Eu2Pt3Si5 (Ibam): theory against experiment

### Volume
| source | value | notes |
|---|---|---|
| r2SCAN meta-GGA | 17.58 Å³/atom | calculated |
| PBE+U | 18.09 Å³/atom | calculated |
| experiment | 17.51 Å³/atom | 293 K, diffraction |